First-principles data

Within Boltzmann equation in r2SCAN+rVV10, AuSeO3 [P-1] is found to have a ratio of coherence conductivity κc to total lattice thermal conductivity κL at 300 K (BTE with the r2SCAN functional) of 4.99 %, a ratio of the largest to the smallest principal lattice thermal conductivity at 300 K in r2SCAN with van der Waals interactions of 3.36, a lattice contribution to the thermal conductivity along the least conducting axis at 300 K, calculated by solving the BTE with the r²SCAN functional of 1.57 W/mK, a mean fractional phonon linewidth ⟨Γ/ω⟩ at T = 300 K from vdW-corrected r²SCAN of 2.1 % and a mean κ_lat at T = 300 K obtained by solving the phonon Boltzmann equation with r2SCAN force constants of 3.40 W/mK.
InSbS4 [P2/m] was studied in Boltzmann equation in r2SCAN+rVV10, where its ratio of coherence conductivity κc to total lattice thermal conductivity κL at 300 K (BTE with the r2SCAN functional) equals 1.74 %, its ratio of the largest to the smallest principal lattice thermal conductivity at 300 K in r2SCAN with van der Waals interactions equals 6.44, its lattice contribution to the thermal conductivity along the least conducting axis at 300 K, calculated by solving the BTE with the r²SCAN functional equals 1.79 W/mK, its mean fractional phonon linewidth ⟨Γ/ω⟩ at T = 300 K from vdW-corrected r²SCAN equals 2.2 % and its mean κ_lat at T = 300 K obtained by solving the phonon Boltzmann equation with r2SCAN force constants equals 7.82 W/mK.
In the lab, CuGaTe2 (I-42d) shows a thermal conductivity of 0.064 W/(cm K), or 6.4 W/(m K) (chalcopyrite). chalcopyrite copper gallium ditelluride was studied in Boltzmann equation in r2SCAN, where its ratio of coherence conductivity κc to total lattice thermal conductivity κL at 300 K (BTE with the r2SCAN functional) equals 1.00 %, its max/min LTC anisotropy at 300 K (DFT-r2SCAN + BTE) equals 1.00, its lattice contribution to the thermal conductivity along the least conducting axis at 300 K, calculated by solving the BTE with the r²SCAN functional equals 11.82 W/mK, its average phonon broadening relative to mode frequency at 300 K from the BTE with the r2SCAN functional equals 1.00 % and its average κL (r2SCAN, 300 K) equals 11.8 W/mK.
MgHg2ZnTe4 [I-4] was studied in Boltzmann equation in r2SCAN+rVV10, where its ratio of coherence conductivity κc to total lattice thermal conductivity κL at 300 K (BTE with the r2SCAN functional) equals 9.00 %, its max/min LTC anisotropy at 300 K (DFT-r2SCAN + BTE) equals 1.03, its lattice contribution to the thermal conductivity along the least conducting axis at 300 K, calculated by solving the BTE with the r²SCAN functional equals 0.82 W/mK, its average phonon broadening relative to mode frequency at 300 K from the BTE with the r2SCAN functional equals 4.50 % and its mean phonon thermal conductivity κph at 300 K calculated using r2SCAN with van der Waals corrections equals 0.84 W/mK.
Within Boltzmann equation in r2SCAN, defect chalcopyrite zinc indium selenide is found to have a ratio of coherence conductivity κc to total lattice thermal conductivity κL at 300 K (BTE with the r2SCAN functional) of 1.20 %, a max/min LTC anisotropy at 300 K (DFT-r2SCAN + BTE) of 1.18, a lattice contribution to the thermal conductivity along the least conducting axis at 300 K, calculated by solving the BTE with the r²SCAN functional of 4.79 W/mK, an average phonon broadening relative to mode frequency at 300 K from the BTE with the r2SCAN functional of 0.87 %, a mean κ_lat at T = 300 K obtained by solving the phonon Boltzmann equation with r2SCAN force constants of 5.07 W/mK and a r²SCAN κl,avg at T = 300 K and grain size d = 20 nm of 1.42 W/mK.
Within Boltzmann equation in r2SCAN, ordered Mg0.5Cd0.5S [P-4m2] is found to have a ratio of coherence conductivity κc to total lattice thermal conductivity κL at 300 K (BTE with the r2SCAN functional) of 0.83 %, a max/min LTC anisotropy at 300 K (DFT-r2SCAN + BTE) of 1.35, a lattice contribution to the thermal conductivity along the least conducting axis at 300 K, calculated by solving the BTE with the r²SCAN functional of 9.69 W/mK, an average phonon broadening relative to mode frequency at 300 K from the BTE with the r2SCAN functional of 1.35 % and an average κL (r2SCAN, 300 K) of 11.9 W/mK.
Within Boltzmann equation in r2SCAN, Al4TiO8 [C2/m] is found to have a ratio of coherence conductivity κc to total lattice thermal conductivity κL at 300 K (BTE with the r2SCAN functional) of 4.00 %, a max/min LTC anisotropy at 300 K (DFT-r2SCAN + BTE) of 2.84, a lattice contribution to the thermal conductivity along the least conducting axis at 300 K, calculated by solving the BTE with the r²SCAN functional of 10.75 W/mK, an average phonon broadening relative to mode frequency at 300 K from the BTE with the r2SCAN functional of 1.40 % and an average κL (r2SCAN, 300 K) of 18.78 W/mK.
Within Boltzmann equation in r2SCAN, Cu2TiO3 [Cmc21] is found to have a ratio of coherence conductivity κc to total lattice thermal conductivity κL at 300 K (BTE with the r2SCAN functional) of 15.60 %, a max/min LTC anisotropy at 300 K (DFT-r2SCAN + BTE) of 1.56, a lattice contribution to the thermal conductivity along the least conducting axis at 300 K, calculated by solving the BTE with the r²SCAN functional of 1.48 W/mK, a mean phonon Γ/ω (r2SCAN, 300 K) of 4.0 % and an average κL (r2SCAN, 300 K) of 1.99 W/mK.
Within Boltzmann equation in r2SCAN+rVV10, MgAgBi [F-43m] is found to have a ratio of coherence conductivity κc to total lattice thermal conductivity κL at 300 K (BTE with the r2SCAN functional) of 2.78 % and a mean fractional phonon linewidth ⟨Γ/ω⟩ at T = 300 K from vdW-corrected r²SCAN of 2.5 %.
Within Boltzmann equation in r2SCAN, Be2Si2AsP3 [C2] is found to have a ratio of coherence conductivity κc to total lattice thermal conductivity κL at 300 K (BTE with the r2SCAN functional) of 0.06 %, a max/min LTC anisotropy at 300 K (DFT-r2SCAN + BTE) of 1.07, a lattice contribution to the thermal conductivity along the least conducting axis at 300 K, calculated by solving the BTE with the r²SCAN functional of 80.41 W/mK, a mean phonon Γ/ω (r2SCAN, 300 K) of 0.2 % and a mean κ_lat at T = 300 K obtained by solving the phonon Boltzmann equation with r2SCAN force constants of 82.42 W/mK.
Within Boltzmann equation in r2SCAN+rVV10, AgGe3Te4 [Pm] is found to have a ratio of coherence conductivity κc to total lattice thermal conductivity κL at 300 K (BTE with the r2SCAN functional) of 21.14 % and an average phonon broadening relative to mode frequency at 300 K from the BTE with the r2SCAN functional of 3.64 %.
Hg2Zn2Te3Se [C2] was studied in Boltzmann equation in r2SCAN+rVV10, where its ratio of coherence conductivity κc to total lattice thermal conductivity κL at 300 K (BTE with the r2SCAN functional) equals 9.80 %, its max/min LTC anisotropy at 300 K (DFT-r2SCAN + BTE) equals 1.25, its lattice contribution to the thermal conductivity along the least conducting axis at 300 K, calculated by solving the BTE with the r²SCAN functional equals 0.79 W/mK, its average phonon broadening relative to mode frequency at 300 K from the BTE with the r2SCAN functional equals 4.90 % and its mean κ_lat at T = 300 K obtained by solving the phonon Boltzmann equation with r2SCAN force constants equals 0.90 W/mK.
Ca2Si3O8 [C2/m] was studied in Boltzmann equation in r2SCAN, where its ratio of coherence conductivity κc to total lattice thermal conductivity κL at 300 K (BTE with the r2SCAN functional) equals 18.61 %, its max/min LTC anisotropy at 300 K (DFT-r2SCAN + BTE) equals 2.26, its lattice thermal conductivity along the least conductive direction at 300 K (r2SCAN) equals 2.84 W/mK, its average phonon broadening relative to mode frequency at 300 K from the BTE with the r2SCAN functional equals 6.00 % and its mean κ_lat at T = 300 K obtained by solving the phonon Boltzmann equation with r2SCAN force constants equals 4.34 W/mK.
Within Boltzmann equation in r2SCAN, AgCd2AlSe4 [I-42m] is found to have a ratio of coherence conductivity κc to total lattice thermal conductivity κL at 300 K (BTE with the r2SCAN functional) of 4.92 %, a max/min LTC anisotropy at 300 K (DFT-r2SCAN + BTE) of 1.03, a lattice contribution to the thermal conductivity along the least conducting axis at 300 K, calculated by solving the BTE with the r²SCAN functional of 1.90 W/mK, an average phonon broadening relative to mode frequency at 300 K from the BTE with the r2SCAN functional of 3.46 % and an average κL (r2SCAN, 300 K) of 1.92 W/mK.
ZnSnSbAs [Cc] was studied in Boltzmann equation in r2SCAN+rVV10, where its ratio of coherence conductivity κc to total lattice thermal conductivity κL at 300 K (BTE with the r2SCAN functional) equals 0.81 %, its max/min LTC anisotropy at 300 K (DFT-r2SCAN + BTE) equals 1.11, its lattice contribution to the thermal conductivity along the least conducting axis at 300 K, calculated by solving the BTE with the r²SCAN functional equals 11.43 W/mK, its average phonon broadening relative to mode frequency at 300 K from the BTE with the r2SCAN functional equals 1.03 % and its mean phonon thermal conductivity κph at 300 K calculated using r2SCAN with van der Waals corrections equals 12.0 W/mK.
Experimentally, InSiTe3 (P-3) has a thermal conductivity of 0.75 W/(m K) (polycrystal, 95% dense, 295 K, laser flash). Within Boltzmann equation in r2SCAN+rVV10, InSiTe3 [P-31m] is found to have a ratio of coherence conductivity κc to total lattice thermal conductivity κL at 300 K (BTE with the r2SCAN functional) of 5.27 %, a max/min LTC anisotropy at 300 K (DFT-r2SCAN + BTE) of 2.78, a vdW-corrected r2SCAN phonon thermal conductivity κph in the direction of poorest heat conduction at 300 K of 0.89 W/mK, a mean fractional phonon linewidth ⟨Γ/ω⟩ at T = 300 K from vdW-corrected r²SCAN of 2.3 % and a mean κ_lat at T = 300 K obtained by solving the phonon Boltzmann equation with r2SCAN force constants of 1.95 W/mK.